First-principles data

L12 InNi3, under +5.4% shear between [110] and [001] | GGA-PBEsol | calculated band gap: 0.00 eV; vs expt.: unstrained InNi3 (P63/mmc): band gap = 0 eV (a metal, no gap)
Mg3O8V2Zn (R-3m), -1.2% uniaxial deformation along [0001] | MACE-MPA-0 (machine-learned potential) | energy relative to the unstrained cell: 0.953 meV/atom | uniaxial stress, positive in tension: -2.308 GPa
Fe5Ta4Ti (P4/mmm), -2.4% (001) biaxial strain | EAM (force field) | volume: 13.8 Å³/atom
fluorite-type PtSn2 (Fm-3m), under +6.75% shear between [110] and [001] | r²SCAN | density of states within about 0.2 eV of the Fermi level: 0.333 states/eV per atom | mean Fermi velocity: 8.673 10⁵ m/s | energy relative to the unstrained cell: 8.698 meV/atom | shear stress: 1.865 GPa
Ni2SiO4 (dinickel orthosilicate) (Fd-3m), uniaxial ε_[111] = -1.5%, ε⊥ = 0 | r2SCANh | net magnetic moment: 0.57 μB/atom
WO3 (Pbcn), -3% biaxial strain in the (001) plane, other dimensions held | HSEsol | calculated band gap: 2.99 eV; vs expt.: unstrained WO3 (P21/c): band gap = 2.8 eV (approximate)
Cu4NiS5 (I-4) | LDA (remark: doubtful: it includes the strain energy of another functional's geometry) | formation energy: -0.28 eV/atom
NbW2CrN2 (P4mm) | MACE-MPA-0 (machine-learned potential) | shear modulus (Hill average): 107.7 GPa | Young's modulus (Hill average): 290.3 GPa | elastic constant C11: 443.3 GPa | elastic constant C12: 304.4 GPa | elastic constant C13: 213.8 GPa | elastic constant C33: 520.1 GPa
Co3CuPt4 (P4/mmm) | GGA-PBEsol | net magnetic moment: 0.88 μB/atom
BrI5Rb2V (I4mm) | PBEsol+DMFT | largest lasting moment of a d shell in the paramagnet: 1.292 μB | largest instantaneous moment of a d shell: 1.911 μB | mass enhancement of the quasiparticles: 3.305
S6Ta3Tl2 (R32) | HSE | formation energy: -1.09 eV/atom
Na2Se4SnZn (I-42m), at 2 GPa | GGA-PBEsol | calculated smallest direct gap: 1.577 eV
C2GaInNb4 (P-6m2) | r²SCAN | volume: 15.1 Å³/atom
rhombohedral lanthanum gallium oxide, at 1.5 GPa | HSE | calculated band gap: 5.58 eV; vs expt.: LaGaO3 (orthorhombic perovskite, Pnma) at ambient pressure: band gap = 4.4 eV
AgInSe4Si (I-4) | r²SCAN | lattice constant a: 5.807 Å | lattice constant c: 10.81 Å | density: 5.163 g/cm³ | mean distance to the nearest neighbour: 2.392 Å
CdPb4S2Se3 (R-3m) | HSE | elastic constant C13: 42.40 GPa | elastic constant C33: 83.58 GPa | elastic constant C44: 28.18 GPa | Poisson's ratio (Hill average): 0.319 | longitudinal speed of sound in a polycrystal: 3.381 km/s | transverse speed of sound in a polycrystal: 1.743 km/s